Q: What does rev-vdW-DF2 give for Cr$_{2}$ZnSe$_{4}$ (Fd-3m)?
A: The formation enthalpy is -0.57 eV per atom.

Task: estimate the HSEsol result for rock-salt SmS (Fm-3m) (4f electrons in the valence).
Answer: magnetization M 3.00 Bohr magnetons per atom

Q: What does G0W0 from PBE give for calomel (dimercury dichloride) (structure from r2SCAN with the rVV10 vdW correction)?
A: The calculated energy gap is 3.73 eV.
As measured, it has a band gap of 3.5 eV.

Q: What does DFT-r2SCAN give for zincblende boron monoarsenide?
A: The average volume per atom is 13.7 A^3/atom.
In experiments on it, the volume is 13.63 Å³/atom (diffraction).

Task: estimate the DFT-PBEsol result for antifluorite diberyllium boride.
Answer: C$_{33}$ 266 GPa, C$_{44}$ 136 GPa and C$_{66}$ 136 GPa

Task: estimate the r2SCAN+D3 result for α-indium monochloride.
Answer: formation enthalpy -1.00 eV per atom
Experimentally, it has a formation enthalpy of -186.2 kJ/mol (298.15 K).

Task: estimate the DD-RSH-CAM with spin-orbit coupling result for Ruddlesden–Popper Sr3Ti2O7 (I4/mmm) (on the r2SCAN structure).
Answer: calculated energy gap 4.62 eV
Experiment gives Sr3Ti2O7 (I4/mmm) a band gap of 3.44 eV (powder, 295 K, diffuse reflectance).

Q: What does revTPSS give for AlBr3 (P21/c) (remark: it relaxed far from the starting structure)?
A: The formation enthalpy is -1.15 eV per atom.
Measurements on AlBr3 (P21/c) find a formation enthalpy of -1.43 eV/atom (298.15 K).

Task: estimate the MS2 result for calcium magnesium orthosilicate olivine.
Answer: bulk modulus B 109 GPa
In the lab, CaMgSiO4 (Pnma) shows a bulk modulus of 113 GPa (monticellite, single crystal, pressure derivative assumed 4, static compression XRD).

Task: estimate the B3LYP result for zinc tungsten oxide (P2/c).
Answer: Debye temperature 322 K

Task: estimate the DD-r2SCANH with spin-orbit coupling result for stephanite (Ag$_{5}$SbS$_{4}$) (based on the r2SCAN crystal structure).
Answer: calculated energy gap 1.65 eV
Measurements on Ag5SbS4 (Cmc21) find a band gap of 1.62 eV (stephanite, powder, diffuse reflectance spectroscopy).

Q: What does vdW-DF-cx give for wurtzite BeO (P63mc)?
A: The C$_{33}$ is 465 GPa, the C$_{44}$ is 136 GPa and the C$_{66}$ is 155 GPa.
Experiment gives it a C33 of 494 GPa (bromellite), a C44 of 147.7 GPa (single crystal, 300 K) and a C66 of 167 GPa (hexagonal).